Simulation summary

## monoclinic Al2B3N5 (space group #8)
GGA-PBEsol results
volume: 8.8 Å³/atom

## cubic strontium titanium trioxide
GGA-PBEsol results
remark: without LO-TO splitting
highest zone-center phonon frequency: 535 cm-1
observed: highest zone-centre phonon = 546 cm⁻¹ (cubic perovskite, earlier experimental reports)

## half-Heusler TiPtGe (space group F-43m), +2.4% uniaxial strain along [001], other dimensions held
PET-OMAD-S (machine-learned potential) results
remark: without LO-TO splitting
highest zone-center phonon frequency: 235 cm-1

## hexagonal ordered Cd0.5Zn0.5Se (space group #186)
PET-MAD-S 1.6 (machine-learned potential) results
lowest optical phonon at the zone centre (negative if imaginary): 30.04 cm⁻¹

## orthorhombic ordered Sn0.25Si0.75 (space group #42)
GFN1-xTB (tight binding) results
bulk modulus: 76 GPa

## KLiFeO2 (space group Cccm)
PBE+U results
volume: 13.8 Å³/atom

## CuAu-ordered In0.5Ga0.5Sb, +0.5% biaxial strain in the (001) plane
GGA-PBE results
volume: 33.8 Å³/atom

## monoclinic CoNi7SiGe7 (space group #8)
PET-OMat-S (machine-learned potential) results
shear modulus (Hill average): 51.96 GPa
Young's modulus (Hill average): 138.7 GPa
Poisson's ratio (Hill average): 0.335
longitudinal speed of sound in a polycrystal: 5.179 km/s
transverse speed of sound in a polycrystal: 2.581 km/s
elastic Debye temperature: 363.1 K